DFT results

1. AgTl4MnF9 [Pmc21]: r2SCAN meta-GGA net magnetic moment μ 0.20 μ_B/atom
2. copper tungstate [P-1, triclinic], +3% isotropic strain within the (010) plane: DFT (PBE) V/N 12.4 Å³ per atom; vs lab value: unstrained CuWO4 (P-1): volume 11.02 Å³/atom (diffraction)
3. SnSb2Te4 [R-3m, rhombohedral], +0.8% isotropic strain within the (0001) plane: rev-vdW-DF2 lattice constant a 4.401 angstrom, lattice constant c 41.12 angstrom, ρ 6.302 g/cm^3, average nearest-neighbor distance 3.092 angstrom, d_min(Te–first shell) 3.039 angstrom, longest Te bond length in the first coordination shell 3.208 angstrom; vs lab value: unstrained SnSb2Te4 (R-3m): a = 4.296, c = 41.542 Å (powder X-ray diffraction at room temperature); unstrained SnSb2Te4 (trigonal, R-3m): density 6.493 g/cm³ (calculated from lattice parameters)
4. CdHg5S6 [C2, monoclinic]: PET-OMat-S (machine-learned potential) V/N 26.2 Å³ per atom
5. KTiOTe [Pmm2, orthorhombic]: DFT (PBE) ρ 3.486 g/cm^3, average nearest-neighbor distance 2.345 angstrom, lattice constant a 3.613 angstrom, b lattice parameter 4.808 angstrom, lattice constant c 6.323 angstrom, avg. NN distance at the Te site (2 neighbors) 2.739 angstrom
6. GaAl3AsSb3 [R3m, rhombohedral]: SevenNet-l3i5 (machine-learned potential) V/N 28.4 Å³ per atom
7. Cu2SiO4 [I-42m]: r2SCAN+rVV10 (remark: not the ground state; doubtful: it includes the strain energy of another functional's geometry) ΔEf -1.67 eV per atom
8. Ga4Al2N3P3 [P3m1, trigonal], -1% isotropic strain within the (0001) plane: DFT (PBEsol) lattice constant a 3.445 angstrom, lattice constant c 17.40 angstrom, ρ 4.343 g/cm^3, average nearest-neighbor distance 2.057 angstrom, d_min(Al–first shell) 1.889 angstrom, longest Al bond length in the first coordination shell 2.047 angstrom
9. Sn7Si [P3m1, trigonal], +1.5% isotropic strain within the (0001) plane: r2SCAN meta-GGA V/N 34.1 Å³ per atom
10. Ga2AlAs3 [P3m1, trigonal], +1.6% isotropic strain within the (0001) plane: HSE06 hybrid DFT calculated minimum direct band gap 1.259 eV
11. MgO, sheet: HSE06 hybrid DFT EA 1.73 eV
12. TiSeTe, freestanding sheet, uniaxially strained by +2% along a shortest lattice vector, transverse dimensions unchanged: DFT-LDA (remark: doubtful) E_vac − EF 5.20 eV
13. thallium lead iodide [Pm-3m, cubic], P = 2 GPa: DFT (PBE) electron band mass 0.14 m_0
14. Al2NCl, sheet, +3% biaxial strain in its plane: DFT (PBE) calculated band gap 2.55 eV
15. NbAsI [Cm]: PET-OMat-S (machine-learned potential) K0 27 GPa
16. Pt3NiSi4 [Pmc21, orthorhombic], -0.75% isotropic strain within the (001) plane: r2SCAN+rVV10 calculated band gap 0.00 eV
17. GaAlAsSb [R3m, rhombohedral]: DFT (PBEsol) ΔEf -0.18 eV per atom
18. rhombohedral perovskite lanthanum aluminate: r2SCAN meta-GGA calculated minimum direct band gap 4.449 eV; vs lab value: band gap 5.6 eV (single crystal, optical measurement)
19. inverse perovskite Ti3InN, under uniaxial strain of +0.75% in the [110] direction: DFT (PBEsol) V/N 14.3 Å³ per atom
20. ZrMoS4 [P-6m2], +1.5% uniaxial strain along [11-20]: LDA+SOC calculated band gap 0.00 eV
21. Cu3TaSe3S [R3m, rhombohedral], +0.5% isotropic strain within the (11-20) plane: GLLB-SC calculated band gap 2.60 eV
22. tetragonal platinum(II) sulfide: DFT (PBEsol) lattice constant a 3.475 angstrom, lattice constant c 6.067 angstrom, ρ 10.29 g/cm^3, average nearest-neighbor distance 2.306 angstrom, d_min(Pt–first shell) 2.306 angstrom, longest Pt bond length in the first coordination shell 2.306 angstrom; vs lab value: a = 3.47, c = 6.11 Å (cooperite, 298 K, X-ray diffraction), density 10.04 g/cm³ (300 K)
23. PbSnO2 [Cmc21, orthorhombic], P = 1.5 GPa: HSE06 hybrid DFT calculated band gap 2.15 eV
24. CsCl-type RuSi [Pm-3m]: PET-OMAD-S (machine-learned potential) ΔE (vs. P213 phase) -13.34 meV per atom
25. Mo3PdPt2Si3 [P3m1]: DFT (PBE) ΔEf -0.02 eV per atom
26. Cu6AlGe [Pmm2, orthorhombic]: DFT (PBE) near-Fermi-level density of states (DOS, window half-width ≈ 0.2 eV) 0.276 states/eV per atom
27. body-centered cubic niobium: revPBE K0 166 GPa; vs lab value: bulk modulus 170.3 GPa (bcc)
28. PtMoTe4 [P2/m, monoclinic], P = 1 GPa: optB88-vdW near-Fermi-level density of states (DOS, window half-width ≈ 0.2 eV) 0.709 states/eV per atom
29. antimony trisulfide [R-3m, rhombohedral]: PBE+D3(BJ) Voigt–Reuss–Hill shear modulus 25.42 GPa, modulus of elasticity (Hill average) 62.49 GPa, elastic tensor component C11 101.3 GPa, elastic tensor component C12 28.48 GPa, elastic tensor component C13 20.56 GPa
30. Bi2ScAlO6 [P4/mmm, tetragonal]: MACE-MPA-0 (machine-learned potential) (remark: without LO-TO splitting) highest-frequency Γ mode without LO–TO splitting 731 cm^-1
31. InAl2N3 [P3m1, trigonal], under uniaxial strain of +3% in the [11-20] direction: PBE0 calculated minimum direct band gap 2.840 eV
32. cubic strontium titanate [Pm-3m, cubic], under uniaxial strain of +2% in the [110] direction: PW91 V/N 12.4 Å³ per atom; vs lab value: unstrained SrTiO3 (Pm-3m): volume 11.91 Å³/atom (diffraction)